DFT results

formula  symmetry  case  theory  remark  result  measured
Pt2PdNi3  P3m1  (11-20) facet, 8.0 Å slab  PBEsol  -  E_surf 2.27 J/m²  -
In6Se5S  P3m1  phosphorus-on-sulfur substitution (PS), 1 out of 4  HSE06+D3(BJ)  doubtful: it includes the strain energy of another functional's geometry  ΔE_sub 2.12 eV  -
Y10Ga3Bi3  P-62m  neutral yttrium vacancy (VY) (next to 2 Bi, 3 Ga and 10 Y), supercell size: 32 atoms  PBEsol  -  density of states N(E) averaged over approximately E_F ± 0.4 eV 0.916 states/eV per atom  -
Sn4Hf3ZrS12  Pm  -  r2SCAN  -  formation enthalpy -1.31 eV atom⁻¹  -
InCuGa2O4  P-6m2  -  PBEsol  -  min. optical phonon freq. at Γ (imag. as negative) 47.76 cm-1  -
Lu2Cu2In  P4/mbm  (100) facet, 10.9 Å slab  HSE06  -  computed bandgap 0.00 eV  -
Cs5CuBi2  R-3m  -  HSE06  -  computed bandgap 0.90 eV  -
V2Ni13  P-1  neutral vanadium vacancy (Vac_V), 30-site supercell, μ_Ni at the Ni-rich limit  LDA  doubtful: it includes the strain energy of another functional's geometry  formation energy 2.67 eV  -
Zr3ZnO  Cmcm  (110) facet, 12.9 Å slab  PBEsol  -  E_surf 1.98 J/m²  -
Zr2Ta2WC5  Cm  titanium-on-zirconium substitution (TiZr) (site 2 of 2), 1 out of 6  PBEsol  -  ΔE_sub 0.20 eV  -
Zr4Ag  I4/mmm  Au substituting for Ag, 1 in 5  HSE06  -  density of states N(E) averaged over approximately E_F ± 0.4 eV 0.801 states/eV per atom  -
Sr2PdGa3  P-6m2  -  PET-MAD-S 1.6 (machine-learned potential)  -  formation enthalpy -0.68 eV atom⁻¹  -
Ga2GeBi  I-42d  -  PBEsol  -  mean atomic volume 26.9 Å3/atom  -
MgCoSn  P4/nmm  -  r2SCAN  doubtful  isotropic shear modulus μ (Hill approximation) 28.97 GPa; Young's modulus (Voigt–Reuss–Hill average) 76.49 GPa; elastic stiffness constant C11 146.0 GPa; elastic stiffness constant C12 18.09 GPa; elastic stiffness constant C13 43.42 GPa; elastic stiffness constant C33 138.1 GPa  -
Mg12CSe11  R3  far pair  LDA  -  net μ_spin per cell 4.001 Bohr magnetons; largest on-site spin moment 0.688 Bohr magnetons  -
Hf2TaSe6  -  neutral selenium vacancy (VSe) (next to 3 Hf) in a sheet, relative to the pure elements, supercell of 27 atoms  PBEsol  -  formation energy 2.88 eV  -
Sc2AuGa3  P3m1  (11-20) surface, 10.8 Å film  r2SCAN  -  average nearest-neighbor distance 2.653 Å; slab thickness between the outermost nuclei 9.020 Å; minimum nearest-neighbour distance 2.550 Å  -
Be2Zn3Se5  R3m  (11-20) surface, 3.8 Å film  sX-LDA  doubtful: it includes the strain energy of another functional's geometry  E_surf 0.39 J/m²  -
MnSb2S4  P-1  chlorine-on-sulfur substitution (ClS) (site 2 of 4), 1 out of 16  LDA  not the ground state; doubtful: the moment doesn't fit the electron count, so bands are partly filled on this k-mesh  net μ_spin per cell 19.98 Bohr magnetons; largest on-site spin moment 4.623 Bohr magnetons  -
SrRh2Zn2  I4/mmm  (100) facet, 10.6 Å slab  r2SCAN+D3(BJ)-ATM  -  density of states N(E) averaged over approximately E_F ± 0.2 eV 0.579 states/eV per atom  -
Ti2WCu4Al  P21/m  (010) surface, 5.0 Å film  PET-OMat-S (machine-learned potential)  -  E_surf 1.91 J/m²  -
TiS3  P21/m  Sc substituting for Ti, 1 in 8  rev-vdW-DF2  -  computed largest spacing between adjacent energy levels near the Fermi level 0.283 eV; computed HOMO-LUMO gap 0.000 eV  undoped TiS3 (P21/m): band gap = 1.07 eV (optical absorption)
Sc4Pt2Ag  R-3m  (0001) facet, 14.8 Å slab  PBEsol  -  density of states N(E) averaged over approximately E_F ± 0.2 eV 0.798 states/eV per atom  -
UFe4Al8  C2/m  -  HSE06  -  density of states N(E) averaged over approximately E_F ± 0.4 eV 0.370 states/eV per atom; near-E_F spin polarization -24.90 %; largest on-site spin moment 2.492 Bohr magnetons  UFe4Al8 (I4/mmm): ordered moment = 1.08 μB (for Fe, the antiferromagnetic component of a canted Fe moment, at 4.2 K, by neutron diffraction, on a single crystal)
Sn2PbGe2STe4  P1  -  HSE06  -  computed bandgap 0.88 eV  -
Mg4Co  C2/c  (001) facet, 7.8 Å slab  PBEsol  -  E_surf 0.87 J/m²  -
Ti6Sn2O  Fm-3m  -  r2SCAN+D3(BJ)  -  formation enthalpy -0.91 eV atom⁻¹  -
Sr2CoTcO6  I4/m  (100) facet, 5.5 Å slab  N12  not the ground state  ionization potential (IP) 3.70 eV  -
CaRuIrSi2  I-4m2  (100) surface, 8.2 Å film  HSE06  -  computed bandgap 0.00 eV  -
Ta3W2Mo  P3m1  (11-20) facet, 6.8 Å slab  rev-vdW-DF2  -  computed bandgap 0.00 eV  -
In2GaAs2Sb  I-4m2  (100) facet, 8.6 Å slab  HSEsol  -  computed bandgap 1.09 eV  -
Mg2NiSi  P63/mmc  (11-20) surface, 6.1 Å film  MS-PBEl  doubtful  density of states N(E) averaged over approximately E_F ± 0.2 eV 0.427 states/eV per atom  -